crystal  symmetry  system  experiment  method  result
Fe(NO<sub>3</sub>)<sub>2</sub>  P2<sub>1</sub>/c, #14  -  -  r2SCAN+U+rVV10  cell volume per atom 10.9 A^3/atom
tetragonal HgBeTe2  P42/m  -  -  r2SCAN+rVV10  formation energy -0.19 eV per atom
KCuNpS<sub>3</sub>  Cmcm, #63  -  -  DFT-r2SCAN  formation energy -1.55 eV per atom
Tl<sub>2</sub>HoInS<sub>4</sub>  R-3m, #166  -  -  r2SCAN+rVV10  cell volume per atom 24.6 A^3/atom
Gd2ScGaO6  P21/c  (010) surface, against: GaN  -  band alignment (HSE06, as a correction to r2SCAN)  HSE06 conduction band offset relative to GaN 2.20 eV; HSE06 hole injection barrier from GaN 0.99 eV; limiting band-offset barrier for carriers from GaN at the most stable face (HSE06) 0.99 eV
Mg<sub>2</sub>RuBr<sub>6</sub>  R-3, #148  -  -  DFT-HSE06  theoretical band gap 3.33 eV
GaTi<sub>4</sub>Se<sub>8</sub>Cl<sub>3</sub>  P3m1, #156  -  -  r2SCAN+rVV10  shear elastic modulus 14 GPa; Young's modulus 36 GPa
Gd<sub>3</sub>AuO<sub>6</sub>  P-1, #2  -  -  DFT-r2SCAN  ρ 9.01 g/cm³; ΔE vs. competing phases -14 meV per atom; atomization energy per atom 6.16 eV per atom
double perovskite Sr<sub>2</sub>AlTaO<sub>6</sub>  Fm-3m, #225  -  -  DFT-r2SCAN  net magnetic moment μ 0.00 μB per atom
ordered ZnSn<sub>0.5</sub>Si<sub>0.5</sub>As<sub>2</sub>  I-4, #82  -  -  DFT-r2SCAN  shear elastic modulus 41 GPa; Young's modulus 102 GPa
NbW<sub>2</sub>B  Cmcm, #63  (170) facet  -  DFT-r2SCAN  WF 4.71 eV
MgHfSe<sub>3</sub>  P-31m, #162  -  -  DFT-r2SCAN  net magnetic moment μ 0.00 μB per atom
C40 NbSi2  P6222  (11-22) surface  -  DFT-r2SCAN  surface formation energy 2.22 J m⁻²
MoFe<sub>6</sub>Sb<sub>4</sub>  I4/mmm, #139  -  -  DFT-r2SCAN  largest atom-resolved magnetic moment 2.95 μB; μ_0M_s 0.95 T; spin polarization ratio at the Fermi energy (absolute value) 13 %; ferromagnetic stabilization energy relative to the lowest competing magnetic order 13 meV per magnetic atom
Mn2GaB2  Cmmm  (061) surface  -  DFT-r2SCAN  WF 4.46 eV
Ni<sub>7</sub>B<sub>3</sub>  P6<sub>3</sub>mc, #186  -  -  DFT-r2SCAN  cell volume per atom 8.9 A^3/atom
Ba<sub>11</sub>Ca<sub>6</sub>MgB<sub>12</sub>N<sub>24</sub>  Cm, #8  -  -  r2SCAN+rVV10  cell volume per atom 16.4 A^3/atom
NaTi<sub>3</sub>Ru<sub>2</sub>IrAlBi  I-4m2, #119  -  -  DFT-r2SCAN  net magnetic moment μ 0.00 μB per atom
CaSnTe<sub>2</sub>  P4/mmm, #123  -  -  the study of doping limits (r2SCAN+rVV10, against HSE06's band edges)  p-type Fermi-level pinning energy above the valence-band maximum -0.85 eV; n-type pinning energy below the CBM 0.36 eV
ThSiS4  I41/acd  -  -  DFT-r2SCAN  cell volume per atom 24.3 A^3/atom
FeAl<sub>8</sub>(AsO<sub>4</sub>)<sub>9</sub>  C2, #5  -  -  r2SCAN+U  theoretical band gap 3.61 eV
Cs<sub>5</sub>Y<sub>4</sub>O<sub>8</sub>  R-3m, #166  -  -  r2SCAN+rVV10  bulk modulus K 16 GPa
La2Pd2O5  P42/m  -  volume 14.05 Å³/atom (diffraction)  DFT-HSE06  cell volume per atom 14.0 A^3/atom
Cs<sub>2</sub>LaTh<sub>5</sub>O<sub>11</sub>N  Pm, #6  -  -  DFT-HSE06  formation energy -3.30 eV per atom
Sc<sub>3</sub>Hf<sub>11</sub>C<sub>13</sub>  P2/m, #10  -  -  DFT-r2SCAN  net magnetic moment μ 0.00 μB per atom
NiSbAs  P2<sub>1</sub>3, #198  (100) facet, slab: large  -  DFT-r2SCAN  DFT-r2SCAN adsorption energy of atomic hydrogen 0.21 eV; E<sub>ads</sub> of CO (r2SCAN) -0.92 eV; E<sub>ads</sub>(H) − E<sub>ads</sub>(CO) (r²SCAN) 1.13 eV
stishovite (SiO2)  P42/mnm  interstitial Li  -  r2SCAN, against HSE06's band edges  depth of the donor charge transition level from the CBM 1.40 eV; trap depth of the deepest defect level, relative to the nearest band edge 1.40 eV
AcHfPS2  Pnma  -  -  rev-vdW-DF2  net magnetic moment μ 0.00 μB per atom
AlSiCN  Pmn2<sub>1</sub>, #31  -  -  DFT-r2SCAN  ρ 3.24 g/cm³; ΔE vs. competing phases 53 meV per atom; atomization energy per atom 6.08 eV per atom
Pd<sub>3</sub>IrTe<sub>4</sub>  P-3m1, #164  -  -  DFT-r2SCAN  net magnetic moment μ 0.00 μB per atom
CuZn14Hf13O42  P1  -  -  DFT-HSE06  ρ 8.21 g/cm³; ΔE vs. competing phases 116 meV per atom
Li2In2GeSe6  Cc  -  -  r2SCAN+rVV10  net magnetic moment μ 0.00 μB per atom